compound	symmetry	functional	remark	result	measured
dolomite calcium magnesium carbonate	R-3, rhombohedral	HSEsol	-	elastic stiffness constant C33 117 GPa; elastic stiffness constant C44 43.6 GPa; elastic stiffness constant C66 71.3 GPa	C33 = 115 GPa (Brillouin scattering), C44 = 39.8 GPa (ultrasonic)
cadmium silicon phosphide chalcopyrite	-	HSE06+D3	-	computed direct band gap 1.93 eV	smallest direct gap = 2.65 eV (chalcopyrite, 293 K, thermoreflectance)
zinc phosphorus trisulfide	C2/m, monoclinic	r2SCAN	-	formation energy -0.52 eV per atom	-
double perovskite lanthanum magnesium titanate	-	rev-vdW-DF2	-	a-axis lattice constant 5.558 Å; lattice constant b 5.601 Å; length of lattice vector c 9.622 Å; β angle 125.19 deg	a = 5.564 Å (powder XRD, on the paper's own axes)
cubic Laves phase YRh2	-	BEEF-vdW	-	volume per atom 18.2 Å^3/atom	volume = 17.49 Å³/atom (diffraction)
CsSbSe2	P2_1/c, monoclinic	revPBE	-	volume per atom 42.0 Å^3/atom	volume = 35.65 Å³/atom (diffraction)
Ni3Ti-type TiPd3	-	BEEF-vdW, with its ensemble's spread	-	formation energy -0.60 eV per atom	formation enthalpy = -260 kJ/mol (powder, direct synthesis calorimetry)
tellurium tetraiodide	I4_1/amd, tetragonal	revPBE	it relaxed far from the starting structure	volume per atom 83.6 Å^3/atom	-
BaV6O11	P6_3/mmc, hexagonal	HSE06+D3	-	volume per atom 10.6 Å^3/atom	-
Cs3Sb2Br9	P-3m1	HSE06	-	computed band-gap energy 2.56 eV	optical gap = 2.52 eV (powder, absorption edge)
iridarsenite (iridium diarsenide)	-	PBEsol	-	computed band-gap energy 0.88 eV	optical gap = 1.0 eV (arsenopyrite type, powder, 298 K, approximate value, diffuse reflectance)
FeTe2O5Br	P2_1/c, monoclinic	PBEsol	-	volume per atom 16.4 Å^3/atom	volume = 16.67 Å³/atom (291 K, diffraction)